At the PBE+D3 level, Magnéli phase V4O7 shows an atomic volume of 10.0 Å³/atom. As measured, it has a volume of 9.82 Å³/atom (diffraction).